{"compound": "palladium platinum germanide (Pd3Pt3Ge8)", "space_group": "P2/m", "system": "P2/m ordered phase, 0% dissimilar pairs", "method": "PBEsol", "volume per atom [Å^3/atom]": 17.3}
{"compound": "tetragonal silver thiogallate", "method": "vdW-DF2", "volume per atom [Å^3/atom]": 24.3, "lab value": "volume 21.30 Å³/atom (diffraction)"}
{"compound": "ZrMo7 intermetallic", "space_group": "P4/mmm", "method": "EAM (force field)", "volume per atom [Å^3/atom]": 16.2}
{"compound": "LiGa3As2Se2", "space_group": "P-4m2", "method": "PBEsol", "volume per atom [Å^3/atom]": 22.8}
{"compound": "ZrPd5Ga", "space_group": "P4/mmm", "system": "-1% uniaxial strain along [001]", "method": "r2SCAN", "volume per atom [Å^3/atom]": 16.1}
{"compound": "strontium yttrium sulfide (SrY2S3)", "space_group": "P-3m1", "system": "P3m1 ordered phase, 17% dissimilar pairs", "method": "MACE-MPA-0 (machine-learned potential)", "volume per atom [Å^3/atom]": 23.1}
{"compound": "sodium iron aluminum hydride (NaFeAlH6)", "space_group": "P312", "system": "(0001) biaxial strain, ε = -1.5%", "method": "HSE06", "volume per atom [Å^3/atom]": 8.8}
{"compound": "LaPtAuZn2 intermetallic", "space_group": "P4/nmm", "method": "PBEsol", "volume per atom [Å^3/atom]": 19.4}
{"compound": "BSe", "space_group": "R-3m", "method": "HSE06+D3", "volume per atom [Å^3/atom]": 16.4}
{"compound": "BeHg4Te5", "space_group": "I-4", "system": "+2.4% biaxial strain in the (001) plane", "method": "r2SCAN", "volume per atom [Å^3/atom]": 33.0}
{"compound": "niobium vanadium silicide (NbV2Si)", "space_group": "Ama2", "system": "(100) biaxial strain, ε = +0.5%", "method": "PBEsol", "volume per atom [Å^3/atom]": 13.9}
{"compound": "MnFe11Ag4Pd2Ni2", "space_group": "I4mm", "method": "PET-OMat-S (machine-learned potential)", "volume per atom [Å^3/atom]": 13.5}
{"compound": "lutetium platinum germanide (LuPt3Ge)", "space_group": "P4mm", "method": "PBEsol", "volume per atom [Å^3/atom]": 18.2}
{"compound": "Ca3Ni7SiGe", "space_group": "R3m", "method": "PBEsol", "volume per atom [Å^3/atom]": 14.5}
{"compound": "Ni8B3C", "space_group": "P422", "system": "(110) biaxial strain, ε = -1.2%", "method": "HISS", "volume per atom [Å^3/atom]": 8.2}
{"compound": "Fe3PtPdNi7", "space_group": "Fmmm", "system": "Fmmm order with 100% unlike pairs", "method": "r2SCAN", "volume per atom [Å^3/atom]": 11.7}